Computed values

cubic Al8 Cu3 Hg1 in #221; DFT-HSE06; volume per atom 16.9 A^3/atom
orthorhombic Ga1 Nb1 Ru3 Ti1 in #38, +1.5% uniaxial strain along [001]; DFT-HSE06; volume per atom 14.5 A^3/atom
LaAgAlSi2 in I4mm; BLYP; volume per atom 21.9 A^3/atom
α-silver aluminate, -1.5% uniaxial strain along [1-100]; PET-OMAD-S (machine-learned potential); volume per atom 10.9 A^3/atom [lab value: unstrained AgAlO2 (P63/mmc): volume = 11.09 Å³/atom (diffraction)]
orthorhombic Ag1 Ba1 Sn1 in #44; DFT-r2SCAN; volume per atom 30.2 A^3/atom
hexagonal ordered SrAgP₀.₅As₀.₅ in #187, at 4 GPa; DFT-PBEsol; volume per atom 21.9 A^3/atom
Hg3ZnTe4 in Pm; Stillinger-Weber (force field); volume per atom 32.3 A^3/atom
trigonal Ag1 Cd1 La1 Sb2 in #156, at 1 GPa; DFT-r2SCAN; volume per atom 28.3 A^3/atom
monoclinic Ca1 Cl2 N2 in #12, +2.4% biaxial strain in the (001) plane; vdW-DF3-opt2; volume per atom 25.8 A^3/atom
cubic Li1 Rh1 Si1 Zr1 in #216; BEEF-vdW; volume per atom 14.8 A^3/atom
monoclinic Br2 I2 O1 W1 in #12; r2SCAN+rVV10; volume per atom 28.3 A^3/atom
tetragonal Cu1 Ga1 Ru1 in #129; DFT-r2SCAN; volume per atom 13.1 A^3/atom